DFT results

RbTl2F7 (Cmmm), (100) surface, 10.3 Å film
functional: DFT (PBEsol)
valence band maximum below the vacuum level: 8.6 eV

BiGaO$_{3}$ (P2$_{1}$/c), (001) surface, 7.5 Å film
functional: vdW-DF-C09
valence band maximum below the vacuum level: 5.8 eV

CsHgInCl$_{6}$ (P312), (11$\bar{2}$0) surface, 10.1 Å film
functional: DFT (r2SCAN)
valence band maximum below the vacuum level: 7.7 eV

GaAl$_{4}$AsSb$_{4}$ (Imm2), (010) surface, 10.7 Å film
functional: r2SCAN+rVV10
valence band maximum below the vacuum level: 5.1 eV

BiSbTe$_{3}$ (R3m), nanosheet, 1 layer
functional: r2SCAN+D3(BJ)
remark: doubtful
valence band maximum below the vacuum level: 5.3 eV

imiterite (Ag$_{2}$HgS$_{2}$), (010) surface, 7.9 Å film
functional: PBEsol+D3(BJ)
valence band maximum below the vacuum level: 5.1 eV

Pb$_{4}$SnS$_{4}$Se (Cm), (010) surface, 8.4 Å film
functional: DFT (PBEsol)
valence band maximum below the vacuum level: 4.5 eV

ScPS$_{4}$, neutral S monovacancy (site 2 of 4) in a sheet, 36-atom cell
functional: DFT (r2SCAN)
remark: doubtful
valence band maximum below the vacuum level: 6.2 eV

Ra$_{2}$Sn (Fm$\bar{3}$m), (111) surface, 19.6 Å film
functional: r2SCAN+SOC
valence band maximum below the vacuum level: 2.0 eV

InBr$_{2}$ (Pnna), (001) surface, 15.5 Å film
functional: DFT (PBEsol)
valence band maximum below the vacuum level: 6.3 eV

CuSO$_{4}$, nanosheet
functional: hybrid DFT (HSE06)
valence band maximum below the vacuum level: 9.1 eV

Mo$_{3}$S$_{5}$Te, Se incorporated on the S sublattice (site 3 of 5) in a sheet, 1 in 15
functional: HSEsol
remark: doubtful
valence band maximum below the vacuum level: 5.7 eV

BaPdO$_{3}$ (C2/m), (010) surface, 5.6 Å film
functional: HISS
valence band maximum below the vacuum level: 6.5 eV

Cd4HgS4Se (Imm2), (100) surface, 8.3 Å film
functional: HISS
valence band maximum below the vacuum level: 6.6 eV

SrBi$_{2}$O$_{6}$ (P$\bar{3}$1m), (11$\bar{2}$0) surface, 8.4 Å film
functional: DFT (PBEsol)
valence band maximum below the vacuum level: 6.9 eV

Sb$_{2}$SSe$_{2}$ (R$\bar{3}$m), nanosheet, 1 layer
functional: rev-vdW-DF2
valence band maximum below the vacuum level: 5.7 eV

AgZnGaSe$_{3}$ (Cm), (010) surface, 10.0 Å film
functional: N12-SX
remark: doubtful: this k-mesh is coarse for a metal
valence band maximum below the vacuum level: 6.0 eV

pyrite-type MgTe2 (Pa-3), (110) surface, 12.4 Å film
functional: DFT (r2SCAN)
valence band maximum below the vacuum level: 5.0 eV

Ga$_{2}$SSe$_{2}$ (Cm), (010) surface, 9.4 Å film
functional: DFT (r2SCAN)
valence band maximum below the vacuum level: 5.9 eV

Bi$_{5}$SbS$_{3}$Te$_{6}$, nanosheet
functional: hybrid DFT (HSE06)
remark: doubtful
valence band maximum below the vacuum level: 5.5 eV

CaHSBr (P6$_{3}$mc), (11$\bar{2}$0) surface, 8.7 Å film
functional: DFT (PBEsol)
valence band maximum below the vacuum level: 6.4 eV

KMnF$_{4}$ (P2$_{1}$/c), (010) surface, 3.8 Å film
functional: hybrid DFT (HSE06)
valence band maximum below the vacuum level: 8.6 eV

rock-salt SnSe (Fm$\bar{3}$m), (110) surface, 12.6 Å film
functional: optB88-vdW
valence band maximum below the vacuum level: 4.7 eV
observed: SnSe (orthorhombic (GeS-type, Pnma)): ionisation energy = 4.92 eV ((100) face, XPS secondary cut-off)

Cd2Zn3S4Se (Imm2), (010) surface, 7.9 Å film
functional: DFT (PBEsol)
valence band maximum below the vacuum level: 5.6 eV

Cu$_{2}$HfS$_{3}$ (P2$_{1}$/m), (010) surface, 5.5 Å film
functional: DFT (r2SCAN)
valence band maximum below the vacuum level: 5.2 eV

Cd$_{3}$S$_{2}$Se (Cc), (010) surface, 7.3 Å film
functional: hybrid DFT (HSE06)
valence band maximum below the vacuum level: 6.4 eV

Ge$_{2}$SeTe (Pmc2$_{1}$), nanosheet, 1 layer
functional: MS1
valence band maximum below the vacuum level: 4.4 eV

Ba$_{2}$MnB$_{2}$O$_{6}$ (C2/m), (100) surface, 12.5 Å film
functional: HISS
remark: not the ground state
valence band maximum below the vacuum level: 4.4 eV

Fr$_{2}$Se (Fm$\bar{3}$m), (110) surface, 6.0 Å film
functional: DFT (r2SCAN)
valence band maximum below the vacuum level: 2.9 eV

CdZn$_{4}$S$_{2}$Te$_{3}$ (Cm), (010) surface, 8.3 Å film
functional: WC
valence band maximum below the vacuum level: 5.6 eV

FrPbSb (C2/m), (110) surface, 8.6 Å film
functional: DFT (r2SCAN)
valence band maximum below the vacuum level: 3.6 eV

CdAlSbS (R3m), (11$\bar{2}$0) surface, 8.5 Å film
functional: HISS
valence band maximum below the vacuum level: 5.9 eV